Computed values

tetragonal Ge1 Mn8 in I4/mmm, ε_biax = +0.8% in the (001) plane
functional: HSE06
volume: 10.7 Å³/atom

tetragonal ordered CdSe₀.₅Te₀.₅ in P-4m2
functional: HSE06
calculated band gap: 1.04 eV

cubic Br6 Cs1 V1 in F-43m
functional: WC
remark: doubtful: it includes the strain energy of another functional's geometry
formation energy: -1.08 eV/atom

Ir4HgIn3 in P4/mmm
functional: MACE-MPA-0 (machine-learned potential)
remark: doubtful: it relaxed to a cell whose proportions differ from the given one's by over 8%
lowest optical phonon at the zone centre (negative if imaginary): 67.17 cm⁻¹

orthorhombic Ag1 Bi1 Ni3 Pd3 in Amm2, spin-polarized, FM
functional: PBEsol
density of states within about 0.4 eV of the Fermi level: 1.142 states/eV per atom
spin polarisation near the Fermi level: -21.39 %
largest spin moment on one atom: 0.256 μB

trigonal Al1 B2 N1 Sb2 in P3m1
functional: rMS-RPBEl
volume: 16.1 Å³/atom

tetragonal Ag2 Cu1 Se4 Ti1 in I-4
functional: GAM
remark: doubtful: it includes the strain energy of another functional's geometry
formation energy: -0.21 eV/atom

orthorhombic Co1 Ni2 Pt1 Si4 in Amm2, Amm2 site ordering, fraction of unlike pairs = 60%
functional: HISS
calculated band gap: 0.00 eV

tetragonal Co1 Ge3 La1 in I4mm, ε_biax = +1% in the (001) plane
functional: r2SCAN
volume: 18.8 Å³/atom
measured: unstrained Co1 Ge3 La1 (I4mm): volume = 18.67 Å³/atom (diffraction)

orthorhombic F1 Nb1 O7 Sb1 Ta1 in Amm2
functional: rMS-RPBEl
formation energy: -2.18 eV/atom

tetragonal Pd1 Ta1 in P4/nmm
functional: EAM (force field)
remark: doubtful: it relaxed to a cell whose proportions differ from the given one's by over 8%
volume: 17.1 Å³/atom

tetragonal BSb (boron antimonide) in P4₂/mnm
functional: SevenNet-l3i5 (machine-learned potential)
volume: 18.8 Å³/atom